Computed values

In experiments on V (Im-3m), the work function is 4.3 eV. Calculations on the (001) surface of V (Im-3m) (7.4 Å film) with DFT-PBEsol yield a work function of 3.83 eV.

Calculations on a neutral Cu interstitial in Au2SnSb2 (R-3m) (35-atom cell) with WC yield a density of states within about 0.4 eV of the Fermi level of 0.472 states/eV per atom.